* Mn7SiO12 in I41/acd: r²SCAN+D4 lattice constant a 9.427 Å, lattice constant c 18.648 Å [measured: a = 9.367, c = 18.583 Å (diffraction)]